First-principles data

MoPt₄ (#87), (001) in-plane biaxial strain of +0.5%; DFT-r2SCAN; cell volume per atom: 15.3 Å3/atom
CdHg₅S₂Se₄ (#1); DFT-r2SCAN; cell volume per atom: 28.2 Å3/atom
CaNiRuGe2 (I-4m2); DFT-r2SCAN; cell volume per atom: 17.1 Å3/atom
Ag₂BaPb₂ (#139); DFT-HSE06; cell volume per atom: 29.3 Å3/atom
MgAg2Cu (I4/mmm), +1.2% biaxial strain in the (110) plane; PET-OMAD-S (machine-learned potential); cell volume per atom: 15.8 Å3/atom
Ni₂Si₂Zr (#139), at p = 10 GPa; DFT-r2SCAN; cell volume per atom: 12.9 Å3/atom; vs expt.: Ni2Si2Zr (I4/mmm) at ambient pressure: volume = 13.61 Å³/atom (diffraction)
Pb3HgS2Se2 (R3m); r2SCAN+SOC; cell volume per atom: 26.9 Å3/atom
AgCaSb (#216); DFT-PBEsol; cell volume per atom: 25.3 Å3/atom; vs expt.: AgCaSb (Pnma): volume = 24.75 Å³/atom (diffraction)
Ge₂Hf₆Ni (#189); DFT (LDA); cell volume per atom: 18.0 Å3/atom
AsBeRb (#187); DFT-PBEsol; cell volume per atom: 23.8 Å3/atom
AgPtTi (#107); DFT-PBEsol; cell volume per atom: 15.8 Å3/atom
AuS₂Sb (#62); optB88-vdW; cell volume per atom: 24.4 Å3/atom
Cu₂La₂Sn (#65); DFT-HSE06; cell volume per atom: 24.5 Å3/atom
SnZnZr₄ (#97); DFT-r2SCAN; cell volume per atom: 21.6 Å3/atom
NaCu2 (Fd-3m); PET-MAD-S 1.6 (machine-learned potential); cell volume per atom: 15.2 Å3/atom
AsBeNa (#187); DFT-r2SCAN; cell volume per atom: 19.0 Å3/atom; vs expt.: AsBeNa (P63/mmc): volume = 18.85 Å³/atom (diffraction)
AlIn₂Sb₃ (#156); DFT-r2SCAN; cell volume per atom: 33.2 Å3/atom
YScCTe (P63mc); DFT-HSE06; cell volume per atom: 20.2 Å3/atom
Al2B3As3Sb2 (Imm2); DFT-PBEsol; cell volume per atom: 18.7 Å3/atom
Hg₄SSeTe₂ (#166), at p = 1.5 GPa; DFT-PBEsol; cell volume per atom: 23.8 Å3/atom
Li₂MgS₄Sn (#10); DFT-PBEsol; cell volume per atom: 17.6 Å3/atom
zinc-blende CdS; AFQMC; cell volume per atom: 24.9 Å3/atom; vs expt.: volume = 24.81 Å³/atom (diffraction)
AsIn₄N₂P (#111); DFT (LDA); cell volume per atom: 20.2 Å3/atom
As₂Be₃PRbZn (#25); DFT-r2SCAN; cell volume per atom: 18.5 Å3/atom